We ran DFT (r2SCAN) on AuSn$_{8}$Sb (space group C222) (+2.25% biaxial strain in the (001) plane, other dimensions held) and found that its mean nearest-neighbour (NN) spacing is 2.960 angstrom, its shortest center-to-vertex distance in the Au coordination polyhedron is 2.891 angstrom and its first-shell Au bond distance (max.) is 2.988 angstrom. When anatase-type zirconium dioxide (on the lattice of SnO2) is calculated with HSE06@PBE, the theoretical band-gap energy is 5.78 eV. In the lab, unstrained ZrO2 (phase not stated) shows a band gap of 6.0 eV (298 K). When MnGeSeTe (space group R3m) is calculated with DFT (PBE) (remark: not the ground state), the theoretical band-gap energy is 0.00 eV. When Zn2AsBr (space group R3m, No. 160) (strained +0.75% in shear between [0001] and [1-100]) is calculated with DFT (r2SCAN), the elastic strain energy is 0.025 meV atom⁻¹ and the stress in shear is 0.041 GPa. We ran rSCAN on ordered Hf$_{0.5}$Zr$_{0.5}$N (space group P$\bar{6}$m2) (-1% biaxial strain in the (0001) plane) and found that its DOS within ~0.2 eV of E$_{F}$ is 0.263 states/eV per atom. We ran SCAN on vacancy-ordered double perovskite cesium chloroplatinate (+0.5% uniaxial strain along [111]) and found that its theoretical lowest direct bandgap is 2.424 eV. Measurements on unstrained Cs2PtCl6 (Fm-3m) find an optical gap of 2.16 eV (powder). We ran DFT (PBEsol) on La2Si2O7 (space group P21/m) (+0.5% biaxial strain in the (001) plane) and found that its lowest zone-centre optic mode frequency (negative when imaginary) is 59.51 cm-1, its average high-frequency dielectric constant is 3.380 and its direction-averaged n(0) is 1.838. In the lab, unstrained La2Si2O7 (phase not stated) shows a refractive index of 1.752 (at 589 nm, least principal value). When HfZrGe2O8 (space group I-4m2) is calculated with DFT (PBE), the hole eff. mass (directional harmonic avg.) is 2.397 m0. When Cs$_{2}$KCo$_{3}$F$_{9}$ (space group P6$_{3}$/mmc) is calculated with DFT (r2SCAN), the largest local magnetic moment (spin contribution) is 2.800 μB. When BaVS$_{3}$ (barium vanadium sulfide) (space group P6$_{3}$/mmc) is calculated with SevenNet-l3i5 (machine-learned potential), the atomic volume is 22.4 Å^3/atom. Measurements on it find a volume of 21.97 Å³/atom (diffraction). When AgPb (space group Pm$\bar{3}$m) is calculated with vdW-DF-C09, the isotropic Poisson ratio (VRH) is 0.423. We ran DFT (PBEsol) on HfZrTi2Si4 (space group Pm) (+3.6% biaxial strain in the (001) plane, other dimensions held) and found that its DOS within ~0.2 eV of E$_{F}$ is 0.308 states/eV per atom, its elastic strain energy is 43.10 meV atom⁻¹ and its direction-averaged in-plane stress σ$_{ip}$ (positive for tension) is 11.30 GPa. We ran DFT (PBE) on NbWS$_{2}$Se$_{2}$ (space group P$\bar{6}$m2) (remark: doubtful: it includes the strain energy of another functional's geometry) and found that its formation energy is -0.77 eV atom⁻¹. When ordered Sc$_{0.5}$Al$_{0.5}$N (space group P$\bar{3}$m1) (+0.75% biaxial strain in the (0001) plane) is calculated with PET-OMAD-S (machine-learned potential) (remark: without LO-TO splitting), the highest-frequency Γ mode without LO–TO splitting is 726 cm-1. When LuIn$_{3}$ (space group Pm$\bar{3}$m) is calculated with vdW-DF-cx, the DOS within ~0.2 eV of E$_{F}$ is 0.422 states/eV per atom. We ran DFT (PBEsol) on B2 W$_{0.5}$Mo$_{0.5}$ (space group Pm$\bar{3}$m) and found that its DOS within ~0.2 eV of E$_{F}$ is 0.536 states/eV per atom.